Calculated properties

crystal & symmetry & system & functional & remark & result & observed \\
\hline
Ru$_{3}$Al$_{4}$ & Cm, no. 8 & - & MACE-MPA-0 (machine-learned potential) & - & ΔH$_{f}$ -0.44 eV/atom & - \\
NiAs-type NiTe & P63/mmc & - & vdW-DF-cx & - & N(E) within ~0.2 eV of E$_{F}$ 0.605 states/eV per atom; average Fermi velocity 4.909 10⁵ m/s & - \\
Hg$_{4}$SSe$_{3}$ & P3m1, no. 156 & - & PET-OMat-S (machine-learned potential) & - & ΔH$_{f}$ -0.17 eV/atom & - \\
Ag$_{2}$InSn & P4/mmm, no. 123 & (001)-plane biaxial strain: +3% & PBEsol & - & N(E) within ~0.2 eV of E$_{F}$ 0.377 states/eV per atom; mean in-plane stress σ$_{∥}$ (positive = tensile) 1.289 GPa & - \\
Ag$_{2}$In$_{2}$PF & P4mm, no. 99 & 10 GPa & CHGNet 0.3.0 (machine-learned potential) & doubtful: it relaxed to a cell whose proportions differ from the given one's by over 8% & volume 17.7 Å3/atom & - \\
SnSi$_{5}$Ge$_{6}$ & C2, no. 5 & (010)-plane biaxial strain: -1% & PBE & doubtful & m$_{e}$* 0.14 m_e & - \\
Cd2Zn2S3Se & P3m1 & - & Stillinger-Weber (force field) & - & volume 23.1 Å3/atom & - \\
LiGaSSe & P3m1 & - & PBE+D3(BJ) & - & N(E) within ~0.2 eV of E$_{F}$ 0.191 states/eV per atom & - \\
C15 ZrV$_{2}$ & Fd-3m, no. 227 & - & LDA & - & volume 15.5 Å3/atom & volume = 17.01 Å³/atom (diffraction) \\
MnP-type NiSi & Pnma & +1.2% biaxial strain in the (100) plane & PET-OMAD-S (machine-learned potential) & - & strain-induced change in total energy 2.149 meV/atom; mean in-plane stress σ$_{∥}$ (positive = tensile) 2.447 GPa & - \\
wurtzite cadmium telluride & - & - & revPBE+D3 & - & theoretical direct gap E$_{g}$,dir 0.925 eV & CdTe (P63mc): band gap = 1.47 eV (film, UV-Vis absorption) \\
TiCrAlC & P-6m2 & P3m1 order with 0% unlike pairs & PBEsol & - & D$_{calc}$ 4.749 g/cm^3; average distance from each atom to its closest neighbor 2.187 Å; length of lattice vector a 2.934 Å; unit-cell parameter c 26.06 Å & - \\
PbCdSe$_{2}$ & P4/mmm, no. 123 & - & PET-OMAD-S (machine-learned potential) & - & volume 25.5 Å3/atom & - \\
FeB-type hafnium monosilicide & Pnma, no. 62 & uniaxially strained by +1% along [100] & PBE & - & length of lattice vector a 6.967 Å; cell parameter along the b axis 3.776 Å; unit-cell parameter c 5.237 Å; D$_{calc}$ 9.961 g/cm^3; average distance from each atom to its closest neighbor 2.587 Å; shortest Hf–neighbor distance in the first coordination shell 2.707 Å & HfSi (Pnma): a = 6.889, b = 3.772, c = 5.223 Å (diffraction, on the paper's own axes); unstrained HfSi (FeB type, Pnma): density = 10.27 g/cm³ \\
cubic perovskite strontium ferrate(IV) & Pm-3m, no. 221 & (001)-layered antiferromagnetic order & PW91 & doubtful: it includes the strain energy of another functional's geometry & ΔE relative to the FM-initialized calculation 71.60 meV per Fe atom & - \\
ThIn$_{4}$C$_{4}$ & I4/m, no. 87 & - & r²SCAN+SOC & - & theoretical E$_{g}$ 0.43 eV & - \\
SiGe & P-3m1, no. 164 & - & PBEsol & - & length of lattice vector a 3.923 Å; unit-cell parameter c 12.86 Å; D$_{calc}$ 3.904 g/cm^3; average distance from each atom to its closest neighbor 2.387 Å; minimum pair distance r$_{min}$ around Si sites 2.341 Å & - \\
Nb$_{3}$WS$_{4}$Se$_{4}$ & - & sheet & LDA & - & ΔH$_{f}$ -0.94 eV/atom & - \\
cubic germanium telluride & Fm-3m, no. 225 & - & PBEsol+SOC & doubtful: the gap is so narrow that the bands may be crossed or inverted & theoretical E$_{g}$ 0.06 eV & GeTe (amorphous): optical gap = 0.7 eV (298 K, Tauc extrapolation, optical absorption) \\
Hf3Zr3C4 & P3m1 & - & PBEsol & - & volume 15.1 Å3/atom & - \\
FeNiAl$_{12}$ & Amm2, no. 38 & - & PBE & - & magnetic moment 0.00 μB/atom & - \\
ZrZnP & P-62m & - & PBE & - & D$_{calc}$ 6.409 g/cm^3; average distance from each atom to its closest neighbor 2.550 Å; length of lattice vector a 6.734 Å; unit-cell parameter c 3.713 Å; mean bond length between the Zn site and its 12 nearest neighbours 2.842 Å & - \\
MgCr$_{2}$O$_{4}$ (magnesium chromite) & I4$_{1}$/amd, no. 141 & - & PBE & - & magnetic moment 0.00 μB/atom & - \\
Hf4Se3S5 & Cm & - & PBE+D3(BJ) & - & volume 22.7 Å3/atom & - \\
SnPtS$_{4}$ & P2/m, no. 10 & +2% biaxial (001) strain at constant perpendicular cell length & LDA & - & theoretical E$_{g}$ 0.66 eV & - \\
CsCl-type AlRu & - & - & rSCAN & - & N(E) within ~0.2 eV of E$_{F}$ 0.783 states/eV per atom; average Fermi velocity 5.650 10⁵ m/s & - \\
CrSi$_{2}$ (chromium disilicide) & Fm-3m, no. 225 & - & MACE-MPA-0 (machine-learned potential) & - & total-energy difference E − E_P6222 468.1 meV/atom & - \\
CdVO3 & Cmcm & - & r²SCAN+rVV10 & - & maximum site-projected spin moment 1.015 Bohr magnetons & - \\
Sc$_{3}$AlN$_{4}$ & Cmmm, no. 65 & - & r²SCAN & doubtful: it includes the strain energy of another functional's geometry & energy relative to the ordered I4/mmm structure -20.13 meV/atom & - \\
In3Al2As5 & R3m & +2% biaxial strain in the (0001) plane & PBEsol & - & volume 26.7 Å3/atom & - \\
MnIrB$_{2}$P$_{2}$ & P1, no. 1 & - & PET-OMat-S (machine-learned potential) & doubtful: this method may have relaxed the cell to another structure than the given one & Hill shear modulus 72.65 GPa; polycrystalline Young's modulus (Hill) 194.8 GPa; Poisson's ratio from the Hill-averaged bulk and shear moduli 0.340; speed of sound (longitudinal, polycrystalline) 6.099 km s⁻¹; S-wave velocity of the polycrystalline material 3.001 km s⁻¹; θ$_{D}$ from the mean sound velocity 446.4 K & - \\
Zr$_{2}$TaCo$_{3}$ & Cm, no. 8 & - & WC & doubtful: it includes the strain energy of another functional's geometry & ΔH$_{f}$ -0.16 eV/atom & - \\